First-principles data

1. Mo₂S₂SeTe (#156): PBE+D3(BJ) volume 19.3 Å³/atom
2. 3R-MoSe2 (R3m), -3% biaxial strain in the (0001) plane: DFT (LDA) volume 18.6 Å³/atom
3. Ga₂B₂N₃As (#25): DFT (LDA) volume 13.5 Å³/atom
4. FeB₂N₃ (#155), ferromagnetic configuration: DFT-PBEsol volume 8.9 Å³/atom
5. InBi (#216), ε_biax = -0.8% in the (110) plane: PET-OMat-S (machine-learned potential) volume 40.1 Å³/atom [measured: unstrained InBi (P4/nmm): volume 29.88 Å³/atom (diffraction)]
6. GaBNP (#187), ε_biax = -2.4% in the (0001) plane: RPBE+D3 volume 14.7 Å³/atom
7. CeIr5 (P6/mmm), at 10 GPa: DFT-r2SCAN volume 16.7 Å³/atom [measured: CeIr5 (P6/mmm) at ambient pressure: volume 17.43 Å³/atom (diffraction)]
8. FeNbS₄ (#65): DFT-PBE volume 18.1 Å³/atom